Simulation summary

Formula, Space group, Case, Functional, Volume per atom [Å^3/atom], lab value
Na5PbSb, P4/mmm, -, r²SCAN, 29.8, -
monoclinic Bi6BrNi, "Cm, monoclinic", nonmagnetic calculation, r2SCAN+rVV10, 31.3, -
orthorhombic lead tin fluoride (PbSnF4), "Aem2, orthorhombic", -, r2SCAN+rVV10, 16.0, -
monoclinic ClInS, "P2_1/m, monoclinic", -, r2SCAN+rVV10, 24.5, -
trigonal KNi2S3, "P-3m1, trigonal", -, r²SCAN, 20.5, -
rhombohedral C2LuW, "R-3m, rhombohedral", -, r²SCAN, 11.8, -
rhombohedral CaN2Ta, "R-3m, rhombohedral", -, r2SCAN+rVV10, 11.9, -
orthorhombic AuTe5Zr, "Cmcm, orthorhombic", -, r2SCAN+rVV10, 32.1, -
tetragonal HLiPt, "P4/mmm, tetragonal", -, r²SCAN, 9.7, -
cristobalite-like boron phosphate, -, -, r²SCAN, 10.5, volume 10.38 Å³/atom (diffraction)
SiSe, Cmcm, -, r2SCAN+rVV10, 24.6, -
orthorhombic Cd3InLa2, "Pmm2, orthorhombic", nonmagnetic calculation, r²SCAN, 27.9, -